RPBE run on CuSiAsTe in R3m (remark: −0.76 eV and −0.52 eV on other faces) finished: RPBE Ead(COOH) = -1.04 eV
r2SCAN run on 4H hexagonal perovskite RhBaO₃ finished: mass density = 6.94 g/cm³, energy relative to competing phases = 15 meV per atom, cohesive energy (E_coh) = 5.05 eV atom⁻¹, D(EF) = 0.49 per eV per atom
r2SCAN+D4 run on Bi₂OS₂ in C2/m, (100) face finished: surface energy σ = 0.2 J/m2
r2SCAN+rVV10 run on Bi₄SbS₇ in Cm, (001) face finished: adsorption energy of undissociated CO₂ with the run's XC functional = -0.32 eV
r2SCAN+rVV10 run on Sr2PdZn in R3m finished: mass density = 4.40 g/cm³, energy relative to competing phases = -26 meV per atom, cohesive energy (E_coh) = 2.95 eV atom⁻¹, D(EF) = 0.55 per eV per atom
r2SCAN run on Sc₅Se₄ in I4/m, (100) face finished: surface energy σ = 0.7 J/m2
r2SCAN+U run on Ba3Mn2O8 in R-3m, (0001) surface finished: E_ads(H₂O) on a metal or metalloid ion = -0.86 eV, E_ads(NH₃) on a metal or metalloid ion = -0.57 eV, cation-site adsorption energy of H₂O relative to that of NH₃ = -0.29 eV
r2SCAN run on IrB in P6̄m2, (112̄1) face finished: work function = 5.0 eV
r2SCANh run on ScAu₇Sr₂₀O₃₂ in I4̄2m finished: net spin moment = 0.0 μB/atom
r2SCAN run on Ru₂GdB₂ in Fddd, (010) face finished: work function = 4.1 eV
an optimally tuned hybrid (PBE-based) run on NbAgCs₂Se₄ in Fddd finished: optimally tuned short-range exact-exchange fraction = 29.8 %, spread Ω of the Wannier function used in the optimal tuning = 2.88 Å²
an optimally tuned hybrid (PBE-based, with a spin-orbit correction) run on wurtzite GaN in P6₃mc finished: calculated Eg,dir − Eg,fund (OT hybrid functional) = 0.00 eV
r2SCAN run on AlMn₅ in Cmmm, (131) face, slab: large finished: N adsorption energy (r2SCAN) = -0.98 eV
RPBE run on MnHfSi in Pnma, (101) face (remark: on (101), next to Hf and Mn) finished: RPBE dissociative adsorption energy of H₂O (adjacent fragments) = -2.74 eV
r2SCAN run on SmNaTe₂ in R3̄m (remark: 4f levels left out) finished: calculated band-gap energy = 1.5 eV
r2SCAN run on Cd₃Sc in P6₃/mmc finished: average volume per atom = 21 Å^3/atom; vs measured: volume = 21.05 Å³/atom (diffraction)
HSEsol run on Mg16Hf7TcO32 in C2/m finished: mass density = 5.36 g/cm³, energy relative to competing phases = 99 meV per atom
r2SCAN run on GdNi2Sn in Fm-3m, (331) surface finished: surface energy σ = 1.1 J/m2
r2SCAN run on Nb5GaSi2 in I4/mcm, (213) surface (remark: on (213)) finished: Ea(H₂(g) dissociative adsorption, r2SCAN) = 0 eV
RPBE run on IrRu₂ in Cmcm finished: RPBE ΔE_ads(*N) = -0.66 eV
HSE06+D3 run on AlGaSbAs in R3m finished: formation energy = -0.3 eV atom⁻¹
HSE06 run on geikielite (MgTiO3) in R-3, neutral O vacancy, O-rich finished: formation energy = 6.2 eV
r2SCAN run on Al₃PtTi₂ in Cmmm, (131) face finished: work function = 4.3 eV
r2SCAN run on FeCo3Al2 in P-3m1, (10-12) surface finished: surface energy σ = 2.4 J/m2